DFT results

According to HSE06, the neutral Ge self-interstitial in Fr2GeAs2 (space group C2/c) (30-atom host supercell) has a calculated largest Eg near the Fermi energy of 0.932 eV and a calculated HOMO-LUMO gap of 0.932 eV.

At the r2SCAN+rVV10 level, galena (lead monosulfide) shows a calculated largest Eg near the Fermi energy of 0.594 eV and a calculated HOMO-LUMO gap of 0.594 eV. Measurements on it find a band gap of 0.42 eV (NaCl type, 300 K, direct).

According to r2SCAN+rVV10, double perovskite Sr2CaMoO6 has a calculated largest Eg near the Fermi energy of 2.777 eV and a calculated HOMO-LUMO gap of 2.777 eV. Experiment gives it a band gap of 2.7 eV (powder, diffuse reflectance).

At the GW (G0W0@PBE) level, Sc3In2GaN6 (space group P-3m1) shows a calculated largest Eg near the Fermi energy of 1.402 eV and a calculated HOMO-LUMO gap of 1.402 eV.